compound & symmetry & system & theory & remark & result & experimental value \\
\hline
cubic Ba2MnMoO6 & Fm-3m & pressurized to 10 GPa & PBEsol+SOC & - & density of states within about 0.2 eV of the Fermi level 0.317 states/eV per atom; largest spin moment on one atom 3.802 μB; largest orbital moment on one atom, in size 0.008 μB & Ba2MnMoO6 (Fm-3m) at ambient pressure: ordered moment 3.87 μB (for Mn, 1.5 K, neutron powder diffraction) \\
Y3Au2Ag3 & P-62m & +2% uniaxial strain along [11-20] & MS-PBEl & - & density of states within about 0.2 eV of the Fermi level 0.543 states/eV per atom & - \\
cubic USn & Pm-3m & - & r²SCAN & - & density of states within about 0.2 eV of the Fermi level 1.578 states/eV per atom; mean Fermi velocity 2.328 10⁵ m/s; spin polarisation near the Fermi level 67.21 %; largest spin moment on one atom 2.888 μB & - \\
RuPt6Ni & P4/mmm & - & SOGGA & - & density of states within about 0.2 eV of the Fermi level 1.546 states/eV per atom; spin polarisation near the Fermi level -8.52 %; largest spin moment on one atom 0.438 μB & - \\
hexagonal ScV2 & P6/mmm & under biaxial strain of +2% in the (0001) plane & LDA & - & density of states within about 0.2 eV of the Fermi level 1.137 states/eV per atom; mean Fermi velocity 2.597 10⁵ m/s; mean in-plane stress, positive in tension 4.718 GPa & - \\
rhombohedral Hg2CdSn2S5 & R3m & - & rMGGAC & - & density of states within about 0.2 eV of the Fermi level 0.119 states/eV per atom & - \\
orthorhombic Pd5Si3 & Cmmm & - & r²SCAN & - & density of states within about 0.2 eV of the Fermi level 0.372 states/eV per atom & - \\
tetragonal Cu2CoAl2 & I4/mmm & - & optB86b-vdW & - & density of states within about 0.2 eV of the Fermi level 0.690 states/eV per atom; spin polarisation near the Fermi level -51.25 %; largest spin moment on one atom 1.113 μB & - \\
BaIrF6 & R-3m & +3% uniaxial strain along [11-20], other dimensions held & r²SCAN & - & density of states within about 0.2 eV of the Fermi level 0.704 states/eV per atom; spin polarisation near the Fermi level -99.97 %; largest spin moment on one atom 0.723 μB; uniaxial stress, positive in tension 2.361 GPa & - \\
tetragonal Ca2Ir3As4 & P4mm & - & MS2 & doubtful & density of states within about 0.2 eV of the Fermi level 0.388 states/eV per atom & - \\
Hf2CrMoN2 & Amm2 & - & PBEsol & - & density of states within about 0.2 eV of the Fermi level 0.749 states/eV per atom; shear modulus (Hill average) 92.44 GPa; Young's modulus (Hill average) 243.7 GPa; largest spin moment on one atom 0.768 μB; Poisson's ratio (Hill average) 0.318; longitudinal speed of sound in a polycrystal 5.498 km/s & - \\
rock-salt YSe & Fm-3m & ε_[001] = +1.6%, uniaxial & M06-SX & - & density of states within about 0.2 eV of the Fermi level 0.402 states/eV per atom; mean Fermi velocity 10.47 10⁵ m/s; energy relative to the unstrained cell 3.286 meV/atom; uniaxial stress, positive in tension 2.971 GPa & - \\
hexagonal UPd2Al3 & P6/mmm & - & r²SCAN & not the ground state & density of states within about 0.2 eV of the Fermi level 0.571 states/eV per atom; spin polarisation near the Fermi level 35.99 %; shear modulus (Hill average) 75.49 GPa; Young's modulus (Hill average) 188.6 GPa; elastic constant C11 217.8 GPa; elastic constant C12 73.49 GPa & - \\
rhombohedral BaScB2O6 & R-3 & - & r²SCAN & - & density of states within about 0.2 eV of the Fermi level 0.496 states/eV per atom & - \\
1T-TaS2 & - & - & r²SCAN+D3(BJ) & - & density of states within about 0.2 eV of the Fermi level 0.504 states/eV per atom; mean Fermi velocity 5.319 10⁵ m/s & - \\
tetragonal Cr5Se4 & I4/m & - & LDA & doubtful: the average over energy may be far from the value at the Fermi level itself, and can even change the other way & density of states within about 0.2 eV of the Fermi level 0.861 states/eV per atom & - \\
orthorhombic VCu5 & Cmmm & same cell size and shape as VNi5 & PBEsol & - & density of states within about 0.2 eV of the Fermi level 0.749 states/eV per atom; spin polarisation near the Fermi level 19.29 %; largest spin moment on one atom 1.320 μB & - \\
tetragonal NbVRu4Zn2 & P4/mmm & ε_[110] = -0.5%, uniaxial & PBEsol & - & density of states within about 0.2 eV of the Fermi level 0.634 states/eV per atom; energy relative to the unstrained cell 0.375 meV/atom; uniaxial stress, positive in tension -1.544 GPa & - \\
tetragonal ErIrSi3 & I4mm & ε_[001] = +0.8%, uniaxial & MGGAC & - & density of states within about 0.2 eV of the Fermi level 1.089 states/eV per atom; spin polarisation near the Fermi level -79.87 %; largest spin moment on one atom 2.628 μB & - \\
monoclinic Fe3PtNi4 & C2/m & under biaxial strain of -4.5% in the (010) plane & HSE06 & - & density of states within about 0.2 eV of the Fermi level 0.249 states/eV per atom; spin polarisation near the Fermi level -25.69 %; largest spin moment on one atom 3.351 μB & - \\
cubic CuGe & P2_13 & - & r²SCAN & - & density of states within about 0.2 eV of the Fermi level 0.338 states/eV per atom & - \\
trigonal WNb2S2Te4 & P3m1 & - & r²SCAN & - & density of states within about 0.2 eV of the Fermi level 0.872 states/eV per atom & - \\
monoclinic Ca3Cu4In2 & C2/m & - & PBEsol & - & density of states within about 0.2 eV of the Fermi level 0.584 states/eV per atom & - \\
trigonal TiMo2Se6 & P3m1 & shear strain of +1.8% between the [1-100] and [11-20] directions & v2-sregTM & doubtful: the average over energy may be far from the value at the Fermi level itself, and can even change the other way & density of states within about 0.2 eV of the Fermi level 0.164 states/eV per atom & - \\